First-principles data

thiourea (CH₄N₂S) (Pnma, no. 62) (at 8 GPa) was studied in r2SCAN+D3(BJ), where its volume equals 8 Å³ per atom. Experimentally, CH4N2S (Pnma) at ambient pressure has a volume of 11.27 Å³/atom (diffraction).
Rb2 Se5 Si2 (C2/c, no. 15) ((001) in-plane biaxial strain of -2.4%) was studied in r2SCAN, where its volume equals 32 Å³ per atom.
Within PET-MAD-S 1.6 (machine-learned potential), Ag2 Cu2 In1 Mg1 Sc2 (P4̄m2, no. 115) is found to have a volume of 18 Å³ per atom.
Within PBEsol, Sc2TaNbO8 (P2) is found to have a volume of 12 Å³ per atom.